Computed values

orthorhombic palladium monosilicide
functional: DFT (r2SCAN)
volume: 14.8 Å³ per atom
measured: volume = 14.65 Å³/atom (diffraction)

hexagonal GaTe (P63/mmc)
functional: r2SCAN+D4
volume: 30.7 Å³ per atom
measured: GaTe (C2/m): volume = 29.94 Å³/atom (diffraction)

Ho3 Se6 Sr2 (#12)
functional: r2SCAN+rVV10
volume: 28.1 Å³ per atom

Be1 Cd1 S2 (#122)
functional: r2SCAN+rVV10
volume: 18.8 Å³ per atom